{"compound": "CaCu5-type Ir5Th", "method": "MACE-MPA-0 (machine-learned potential)", "mean atomic volume [Å3/atom]": 18.0, "measured": "volume = 17.61 Å³/atom (diffraction)"}
{"compound": "V2TiHfN4", "space_group": "P2/m, monoclinic", "method": "GGA-PBEsol", "mean atomic volume [Å3/atom]": 9.4}
{"compound": "Ru2GaP", "space_group": "P21", "method": "MACE-MPA-0 (machine-learned potential)", "mean atomic volume [Å3/atom]": 13.8}
{"compound": "MoHf2C3", "space_group": "P63mc", "method": "PET-OMat-S (machine-learned potential)", "mean atomic volume [Å3/atom]": 14.7}
{"compound": "HfTi2SiO8", "space_group": "Pm", "system": "+3% uniaxial strain along [010]", "method": "GGA-PBEsol", "mean atomic volume [Å3/atom]": 10.3}
{"compound": "Ga2AlIn3P3As3", "space_group": "P31m, trigonal", "system": "P31m atomic arrangement with 67% mixed pairs", "method": "MACE-MPA-0+D3(BJ) (machine-learned potential)", "mean atomic volume [Å3/atom]": 24.3}
{"compound": "LuYO3", "space_group": "R3c, rhombohedral", "system": "+0.75% [11-20] uniaxial strain", "method": "PET-MAD-S 1.6+D3(BJ) (machine-learned potential)", "mean atomic volume [Å3/atom]": 13.9}
{"compound": "MnCu3KS4", "space_group": "P-43m, cubic", "system": "-0.75% biaxial strain parallel to (001)", "method": "MACE-MPA-0 (machine-learned potential)", "mean atomic volume [Å3/atom]": 21.1}
{"compound": "NbGaCaSrO6", "space_group": "I-4, tetragonal", "method": "MACE-MPA-0 (machine-learned potential)", "mean atomic volume [Å3/atom]": 12.4}
{"compound": "Ga6Te2Se3S", "space_group": "Cm", "method": "PBE+D3(BJ)", "mean atomic volume [Å3/atom]": 26.1}
{"compound": "Hf2P", "space_group": "P-62m", "method": "r²SCAN", "mean atomic volume [Å3/atom]": 17.7}
{"compound": "ZnPbNCl", "space_group": "P3m1, trigonal", "system": "-1.5% biaxial strain parallel to (0001)", "method": "rev-vdW-DF2", "mean atomic volume [Å3/atom]": 22.2}
{"compound": "zirconium titanate", "space_group": "P2_1/m, monoclinic", "system": "P = 15 GPa", "method": "rigid-ion Morse (force field)", "remark": "doubtful: it relaxed to a cell whose proportions differ from the given one's by over 8%", "mean atomic volume [Å3/atom]": 10.6}
{"compound": "Ni2Pt2GeSi3", "space_group": "Pm", "system": "-1.6% uniaxial strain along [010]", "method": "RPBE", "mean atomic volume [Å3/atom]": 14.5}
{"compound": "Mo3W", "space_group": "P4/mmm, tetragonal", "system": "+0.75% biaxial strain parallel to (001)", "method": "MACE-MPA-0 (machine-learned potential)", "mean atomic volume [Å3/atom]": 15.9}
{"compound": "Ga5InAs5Sb", "space_group": "P3m1, trigonal", "method": "GGA-PBE", "mean atomic volume [Å3/atom]": 26.2}